DFT results

AlW6O15F6 [R-3] / r²SCAN / polarization contrast in reflectance at 555 nm: 18 points
Mo2F [P-3m1] / r²SCAN / mean atomic volume: 13.2 Å³/atom
Te8S [C2] / HSE / mean atomic volume: 35.7 Å³/atom
P [Cmc21] / HSEsol / static εr: 7.4; vs experiment: P (phase not stated): static permittivity 4.1
LiGaGe2Si5As2 [P3m1] / r²SCAN+rVV10 / phonon mean free path at which the normalized cumulative κL reaches 0.5 (BTE with r2SCAN, T = 300 K): 64.8 nm / fractional four-phonon contribution to the inverse lifetime of heat-carrying phonons at room temperature from Boltzmann transport theory at the r2SCAN level: 9.1 %
In8As2Se9 [P3] / r²SCAN+rVV10 (remark: without LO-TO splitting) / highest optical phonon frequency at Γ: 250 cm⁻¹
calcite-type AlBO3 / r²SCAN, at 300 K with vibrations / r2SCAN volume at room temperature including vibrational effects: 8.01 Å³/atom; vs experiment: volume 7.91 Å³/atom (diffraction)
Zn2Al3SiAsTe7 [Pm] / HSE / mean atomic volume: 29.9 Å³/atom
RbNiO2 [Pbca] / r²SCAN+U / modulus of rigidity (G): 27 GPa / tensile modulus: 72 GPa
Cs7O2I3 [Cmmm], (111)-oriented surface / r²SCAN+rVV10 / surface energy per unit area: 0.26 J m-2
MgGa2Si2As4 [C2/m], temperature: 300, mass of: Ga, mass: 27.0 / Boltzmann equation in r²SCAN+rVV10, with Ga's mass set to 27 / r2SCAN Boltzmann-transport lattice thermal conductivity κ_lat at room temperature, averaged over x, y and z, with the mass of one element artificially changed: 6.67 W m-1 K-1 / maximum directional κL at room temperature from the r2SCAN phonon Boltzmann transport equation with one element's mass modified: 8.39 W m-1 K-1 / minimum over directions of the lattice thermal conductivity κl at room temperature from r2SCAN Boltzmann transport with mass substitution on one element: 3.47 W m-1 K-1 / lattice thermal conductivity anisotropy κ_max/κ_min at room temperature with one element's mass changed (BTE, r2SCAN): 2.42 / isotopically pure average lattice thermal conductivity at room temperature (r2SCAN, BTE, one element's mass changed): 6.74 W m-1 K-1 / mean relative phonon linewidth at room temperature (BTE, r2SCAN, one element's mass changed): 1.41 %
BaLa2Hf(BO3)4 [P-1] / r²SCAN / calculated min. direct gap: 4.89 eV
SbTe2 [P-3m1] / r²SCAN+rVV10 / mean atomic volume: 31.8 Å³/atom
CoZnIn2 [P42/mnm] / HSE / calculated Eg: 0.08 eV
NbSe2I2 [C2/m], temperature: 300 / r²SCAN+rVV10 / c-axis lattice thermal conductivity at room temperature from the Boltzmann transport equation with r2SCAN: 0.98 W m-1 K-1
InAl4N5 [P21], temperature: 300, grain: 20, mass of: In, mass: 27.0 / Boltzmann equation in the hybrid HSE06, with In's mass set to 27 / proportion of lattice thermal conductivity due to interband phonon tunnelling at room temperature (Boltzmann transport, HSE06, modified mass for one element): 0.00 % / relative contribution of four-phonon processes to the scattering of heat-carrying modes at room temperature, from the HSE06 Boltzmann transport equation with the atomic mass of one element modified: 2.0 % / median mean free path for heat conduction at room temperature from the phonon Boltzmann equation with HSE06 and a modified mass for one element: 357.9 nm / a-axis lattice thermal conductivity at room temperature (BTE, HSE06, atomic mass of one element modified): 138.01 W m-1 K-1 / κph,b (300 K, HSE06 BTE, modified mass for one atomic species): 151.43 W m-1 K-1 / HSE06 phonon thermal conductivity in the c direction at room temperature from the Boltzmann transport equation with the mass of one atomic species changed: 139.97 W m-1 K-1
Ag2ZnO2 [P21/c] / r²SCAN / lattice thermal conductivity along the a axis at room temperature from the Boltzmann transport equation with r2SCAN: 1.71 W m-1 K-1 / b-axis κl at room temperature obtained by solving the BTE with the r²SCAN functional: 2.15 W m-1 K-1 / c-axis lattice thermal conductivity at room temperature from the Boltzmann transport equation with r2SCAN: 2.48 W m-1 K-1 / phonon mean free path at which the normalized cumulative κL reaches 0.5 (BTE with r2SCAN, T = 300 K): 13.0 nm / average LTC at room temperature excluding isotope scattering, from r2SCAN Boltzmann transport calculations: 2.25 W m-1 K-1 / fractional four-phonon contribution to the inverse lifetime of heat-carrying phonons at room temperature from Boltzmann transport theory at the r2SCAN level: 14.0 %
AcP [Fm-3m], temperature: 300, bands: hse06, carriers: electrons, doping: 19 / perturbation theory (r²SCAN) / electronic dielectric constant supplied to AMSET: 13.1
As2TeO8 [P41] / HSE06, with r²SCAN's spin-orbit correction / calculated energy gap of the photodiode's absorbing layer: 3.48 eV
VTcN4H4 [Pmma] / MPB, on r²SCAN+rVV10 with the gap of HSE06 / minimum center-to-center spacing of two waveguides at a wavelength of 1550 nm: 1012 nm
VWO4 [C2/m] / r²SCAN / largest local moment: 1.39 Bohr magnetons / μ0M: 0.37 T / energy of the lowest non-ferromagnetic order relative to the ferromagnetic state: 8 meV per magnetic atom
BaSnIr2O6 [C2/m] / r²SCAN / compression modulus: 95 GPa
NiPtS2Br2 [P-3m1] / Boltzmann equation in r²SCAN+rVV10 (remark: without scattering by spins) / maximum-to-minimum directional phonon thermal conductivity ratio at room temperature from vdW-corrected r²SCAN: 89.2 / lattice thermal conductivity along the least conductive direction at room temperature (BTE, r2SCAN): 0.49 W m-1 K-1 / lattice thermal conductivity (κxx + κyy + κzz)/3 at room temperature (r2SCAN, BTE): 29.52 W m-1 K-1
Mg3Ti2AlB12 [P6mm], (0001) surface / r²SCAN / surface energy per unit area: 1.91 J m-2
Lu3Mg2GaTi2O12 [I41/acd] / r²SCAN with the gap of HSE06, with independent particles / largest principal static electronic refractive index n(0): 1.96 / E0 (Wemple-DiDomenico model): 10.2 eV
calcite-type ScBO3, temperature: 300 / HSE / c-axis lattice thermal conductivity at room temperature from the Boltzmann transport equation with HSE06: 17.74 W m-1 K-1; vs experiment: thermal conductivity 23 W/(m K) (along c, 300 K, absolute steady-state longitudinal heat flow)
half-Heusler NbIrGe [F-43m] / r²SCAN+rVV10 / mean atomic volume: 17.8 Å³/atom; vs experiment: NbIrGe (Pnma): volume 15.52 Å³/atom (diffraction)
Cs3Ge [P1], wavelength: 555, thickness: 200 / r²SCAN / CIELAB a*: -2 / color coordinate b*: -12 / C*ab: 12 / total solar absorptance of a smooth, flat surface: 72 % / visible light transmission (VLT) at 200 nm film thickness: 6 % / width of the photon-energy interval showing hyperbolic behaviour: 0.00 eV
V2Ga5 [P4/mbm] / r²SCAN / net magnetization: 0.00 μ_B/atom
SiO2 [Ia-3d] / r²SCAN / ρ: 2.30 g cm⁻³ / ΔE vs. competing phases: 14 meV per atom / cohesive energy: 6.46 eV/atom; vs experiment: SiO2 (amorphous, quartz glass): density 2210 kg/m³, or 2.21 g/cm³ (293 K); SiO2 (cristobalite): cohesive energy 1845 kJ/mol
CaZn2OS2 [P3m1] / Meep, on r²SCAN with the gap of HSE06 / 193 nm extinction ratio as a wire-grid polarizer: 36.4 dB / wire-grid transmission for the passed polarisation at 193 nm: 15 %
SrGd3Ti4O12 [Pm] / r²SCAN / modulus of rigidity (G): 85 GPa / tensile modulus: 221 GPa